Calculated properties

We ran a hybrid's calculation of manganese's light (HSE06 ΔSCF on r²SCAN+U's structure, scaled to measurement) on NiAs-type magnesium sulfide (ion: Mn2+) and found that its Mn²⁺ emission energy is 1.77 eV.
When MgZn3S4 (P-43m) is calculated with a hybrid's calculation of manganese's light (HSE06 ΔSCF on r²SCAN+U's structure, scaled to measurement), the Mn²⁺ emission energy is 2.14 eV.
We ran a hybrid's calculation of manganese's light (HSE06 ΔSCF on r²SCAN+U's structure, scaled to measurement) on SrHfSiO5 (C2/c, #15) (ion: Mn2+, site: Sr) and found that its Mn²⁺ emission energy is 2.05 eV.
When LiMgPO4 (R3) is calculated with a hybrid's calculation of manganese's light (HSE06 ΔSCF on r²SCAN+U's structure, scaled to measurement), the Mn²⁺ emission energy is 2.35 eV.